BaNi₃As₂ (401̄) in C2/m, no spin
functional: DFT (r2SCAN)
work function: 3.87 eV

La₂NiPt (010) in Amm2
functional: RPBE
adsorption energy of S by RPBE: -3.01 eV

ScO in Pmmn, (101) surface
functional: DFT-PBEsol
work function: 3.29 eV

HgCd₂Te₃ in Cc
functional: DFT (r2SCAN)
calculated band gap: 0.58 eV

Cs₂Te₅ in C2/m, hydrogen interstitial defect
functional: r2SCAN, against HSE06's band edges
formation energy of interstitial H⁺ at the valence-band top: 1.00 eV

Ti₁₆Sn₈O₄₇Se in Cm
functional: r2SCANh
volume: 10.9 Å³/atom

TiSnO₄ in Pmn2₁
functional: DFT (r2SCAN)
formation energy: -2.57 eV/atom

K2Mo2O7 in P-1
functional: DFT (r2SCAN)
volume: 16.0 Å³/atom
lab value: volume = 15.79 Å³/atom (diffraction)

InAlN2 in Pna21, interstitial C
functional: the study of a defect (r2SCAN, against HSE06's band edges)
defect's formation energy in mid-gap, under the growth that favours it: 3.82 eV
interstitial's formation energy in mid-gap, from its element: 3.82 eV

ZrSnTe in P4/nmm
functional: r2SCAN+rVV10
formation energy: -0.83 eV/atom

antiperovskite Y₃InC (100)
functional: r2SCAN+rVV10
surface energy: 1.40 J/m2

Ni₄TiGeO₈ in Cm
functional: r2SCAN+U
density: 5.54 g/cm³
energy above competing phases: 85 meV/atom

dolomite-type SrSn(BO3)2 in R-3
functional: DD-r2SCANH with spin-orbit coupling
calculated band gap: 7.74 eV

W₁₁Al₄ in P1̄
functional: DFT (r2SCAN)
shear modulus: 114 GPa
Young's modulus: 297 GPa

W3Al in Pm-3n, (211) surface
functional: DFT (r2SCAN)
surface energy: 3.17 J/m2

MgAs₂O₄ in P4₂/mbc
functional: DFT (r2SCAN)
formation energy: -1.82 eV/atom

LuY₇Ta₂₄N₄₈ in Cm
functional: r2SCANh
net magnetic moment: 0.00 μB/atom

Ag₃NiO₆ in P2/m
functional: DFT (r2SCAN)
bulk modulus: 152 GPa

Hf₅N₄ in R3̄m
functional: DFT (r2SCAN)
elongation of the equilibrium shape: 1.05
flatness of the equilibrium shape: 1
share of the equilibrium shape on its main form of face: 58.5 %
mean surface energy of the equilibrium shape: 1.69 J/m²
formation energy of a 5 nm particle: -1.489 eV per atom
sphericity of the equilibrium shape: 0.85

Tb(SeO₃)Br in Pnma
functional: r2SCAN+rVV10
remark: 4f moments left out
net magnetic moment: 0.00 μB/atom

Cu₇Ge in Pmmn
functional: DFT (r2SCAN)
mean energy of a set of vacancies: 0.39 eV

beta-Ga₂Se₃, cobalt interstitial defect
functional: DFT (r2SCAN)
remark: may include the filling of a band
binding energy of one added Co atom: -1.62 eV

LaGe in Pnma, (001) surface
functional: DFT (r2SCAN)
work function: 2.65 eV

Au₂S in Pn3̄m
functional: HSEsol
calculated band gap: 2.69 eV